Hf2TaC3 (Immm)
functional: r²SCAN
bulk modulus: 278 GPa

BaHfB2O6 (R-3)
functional: r2SCAN+rVV10
magnetic moment: 0.0 μB/atom

CoNi16Si7O32(100) (P-43m)
functional: r2SCAN+U
surface energy: 1.5 J/m2

Mo4Ir2N3 (P63/mmc)
functional: r²SCAN
density: 12.90 g/cm³
cohesive energy: 6.08 eV/atom
states at Fermi level: 0.586 per eV per atom

Mg3CuYS5 (C2/m)
functional: r²SCAN
density: 3.54 g/cm³
cohesive energy: 4.40 eV/atom

magnesium tantalate (MgTa2O6) (P321)
functional: HSE06
volume: 12 Å³/atom
expt.: MgTa2O6 (P42/mnm): volume = 11.38 Å³/atom (diffraction)

TiZnAg2S4(110) (I-4), slab: large
functional: the study of adsorption in HSE06+D4 (starting from r2SCAN's structures)
adsorption energy of CO by HSE06+D4: -0.56 eV

ZrIn4S8 (R3m)
functional: r2SCAN+rVV10
shear modulus: 24 GPa
Young's modulus: 63 GPa

SnCa27C27Se8 (P-6m2)
functional: B3LYP
volume: 20 Å³/atom

hexagonal dinickel phosphide
functional: r²SCAN
volume: 11 Å³/atom
expt.: volume = 11.17 Å³/atom (diffraction)

Zn2GeSiAs4 (I-4)
functional: r2SCANh
computed band gap: 1.5 eV

Y2RaSe4 (Pnma)
functional: HSE06
computed band gap: 2.3 eV

VNiPt2 (Pmmn), (121) surface, no spin
functional: r²SCAN
surface energy: 2.4 J/m2

MnRhAl2 (I4/mmm), neutral Mn vacancy, Mn-rich
functional: r²SCAN
formation energy: 0.1 eV

B2 AgMg (Pm-3m)
functional: r²SCAN
magnetic moment: 0.0 μB/atom

palladium dioxide (PdO2) (P-3m1), (0001) facet
functional: r2SCAN+rVV10
surface energy: 0.2 J/m2

Sc7NiI12(11-20) (R-3)
functional: r2SCAN+rVV10
ionization potential: 4.1 eV

Na2(NO2)(NO3) (C2), (001) surface
functional: r²SCAN
surface energy: 0.3 J/m2

BaZnAsF (P4/nmm)
functional: r²SCAN
density: 5.75 g/cm³
energy above competing phases: -25 meV/atom
cohesive energy: 3.92 eV/atom

Ir2Mn (Cm)
functional: r²SCAN
formation energy: -0.3 eV/atom

GaF3 (P63/mmc)
functional: r2SCAN+D4
magnetic moment: 0.0 μB/atom

RhAgS2 (P63/mmc)
functional: r2SCAN+rVV10
volume: 19 Å³/atom

Mg3AsN (P63/mmc)
functional: r2SCAN+rVV10
formation energy: -0.9 eV/atom

VCaO2 (R-3m)
functional: r2SCAN+U
computed least direct gap: 2.58 eV

KHf3N4 (R3m), (0001) surface
functional: r²SCAN
surface energy: 0.4 J/m2

rhenium trichloride (ReCl3) (R-3m)
functional: HSE06
computed band gap: 1.5 eV

Sc4KSbAs2Te2 (R-3m)
functional: r²SCAN
density: 4.81 g/cm³
energy above competing phases: 40 meV/atom
cohesive energy: 4.39 eV/atom
states at Fermi level: 0.13 per eV per atom

Ni40Co39 (I4/m)
functional: r²SCAN
formation energy: 0.0 eV/atom

ZrAlCuS4 (P4122)
functional: r²SCAN
volume: 19 Å³/atom

CoPd (P4/nmm)
functional: r²SCAN
density: 10.60 g/cm³
energy above competing phases: 32 meV/atom
cohesive energy: 4.40 eV/atom
states at Fermi level: 0.73 per eV per atom

LaPd5 (P6/mmm), (20-21) surface
functional: r²SCAN
work function: 4.1 eV

LaKTeSe (R3m)
functional: r2SCAN+rVV10
volume: 35 Å³/atom